Benchmark for C8H12B2N4O5 (P21212)

Volume
- calculated, r²SCAN+rVV10: 8.83 Å³/atom
- measured: 9.44 Å³/atom (120 K, diffraction)